DFT results

| Compound | Symmetry | Case | experimental value | Method | Remark | Result |
|---|---|---|---|---|---|---|
| calcium magnesium cadmium oxide CaMg2CdO4 | Cmmm | - | - | PBEsol | - | bulk modulus 140 GPa |
| intermetallic Mn3MoRu2 | P4/mmm | - | - | LAK | doubtful | net moment 1.23 μB per atom |
| intermetallic BaMgCu2 | R-3m | - | - | r²SCAN | - | density 4.824 g/cm³; mean distance to the nearest neighbour 2.763 Å; lattice constant a 4.540 Å; lattice constant c 16.70 Å; mean distance from the Cu site to its 10 nearest neighbours 2.993 Å |
| gold arsenide Au3As | Pm-3m | - | - | PBEsol | - | energy of formation 0.51 eV per atom |
| ordered Ti0.5Hf0.5B | Amm2 | - | - | r²SCAN+rVV10 | - | volume 11.7 Å³ per atom |
| ordered Ba0.5Sr0.5Ga2 | P6/mmm | - | - | PBEsol | - | resistivity times mean free path, ρλ (along c) 58.04 10⁻¹⁶ Ω m² |
| intermetallic Ta2FeCoPt4 | Cmmm | at the lattice parameters of Ta2FeCoNi4 | - | HSE06 | doubtful: it relaxed to a cell whose proportions differ from the given one's by over 8% | calculated band gap 0.00 eV |
| Heusler alloy TiRu2Ge | - | - | - | HSE06 | - | calculated band gap 0.72 eV |
| SrPt2B2N | I4/mmm | external pressure of 5 GPa | - | HSE06 | - | calculated band gap 0.00 eV |
| zinc lanthanum arsenide Zn2LaAs2 | P-3m1 | - | - | r²SCAN+SOC | - | density of states within about 0.2 eV of the Fermi level 0.354 states/eV per atom |
| Sr2Cu2MgO2Se2 | I4/mmm | - | - | AM05+U | - | calculated smallest direct gap 1.635 eV |
| Heusler MnCo2Si | Fm-3m | +1% biaxial strain in the (001) plane | unstrained MnCo2Si (Fm-3m): saturation moment per atom = 1.225 μB | LAK | - | net moment 1.25 μB per atom |
| K3RbCl4 | Cmmm | - | - | r²SCAN | - | static permittivity 4.9 |
| CaZnGe | P4/nmm | - | - | r²SCAN | - | density 4.704 g/cm³; mean distance to the nearest neighbour 2.786 Å; lattice constant a 4.248 Å; lattice constant c 6.969 Å; mean distance from the Ge site to its 4 nearest neighbours 2.639 Å |
| intermetallic Ni5Au | P4/mmm | - | - | MACE-MPA-0 (machine-learned potential) | - | shear modulus (Hill average) 68.73 GPa; Young's modulus (Hill average) 183.9 GPa; elastic constant C11 318.5 GPa; elastic constant C12 118.0 GPa; elastic constant C13 166.4 GPa; elastic constant C33 196.6 GPa |
| intermetallic RuAl5 | Pmmm | - | - | PET-OMAD-S (machine-learned potential) | - | shear modulus (Hill average) 52.70 GPa; Young's modulus (Hill average) 137.3 GPa; Poisson's ratio (Hill average) 0.302; longitudinal speed of sound in a polycrystal 6.511 km/s; transverse speed of sound in a polycrystal 3.465 km/s; elastic Debye temperature 468.7 K |
| intermetallic Al4RhNi | I422 | - | - | r²SCAN | - | density 5.020 g/cm³; mean distance to the nearest neighbour 2.503 Å; lattice constant a 5.852 Å; lattice constant c 5.207 Å; mean distance from the Al site to its 4 nearest neighbours 2.503 Å |
| Cd2PbS2Te | P3m1 | - | - | PBEsol+D3 | - | volume 30.8 Å³ per atom |
| ordered Mg0.25Zn0.75S0.5Se0.5 | R3m | - | - | HSE06 | - | calculated smallest direct gap 0.992 eV |
| zirconium niobium antimonide ZrNbSb | I4/mmm | under biaxial strain of +2% in the (100) plane | - | r²SCAN+D3(BJ)+SOC | - | volume 21.0 Å³ per atom |
| CdAl2GeSbAs3 | Cm | - | - | r²SCAN | - | mean distance from Al to its 4 nearest neighbours 2.522 Å |
| NiAs-type AlAs | P63/mmc | -1% uniaxial strain along [0001] | unstrained AlAs (zinc blende, F-43m): highest zone-centre phonon = 363 cm⁻¹ (Raman) | HSE06 | without LO-TO splitting | top optical phonon 423 cm⁻¹ |
| ordered LiIn0.5Ga0.5Se2 | I-4 | +3% [001] uniaxial strain, lateral dimensions fixed | - | r²SCAN | - | mean distance to the nearest neighbour 2.492 Å; shortest distance from Li to its first shell of neighbours 2.571 Å; longest distance from Li to its first shell of neighbours 2.599 Å |
| rock-salt CdS | Fm-3m | +3% [001] uniaxial strain | unstrained CdS (F-43m): volume = 24.81 Å³/atom (diffraction) | r²SCAN | - | volume 20.6 Å³ per atom |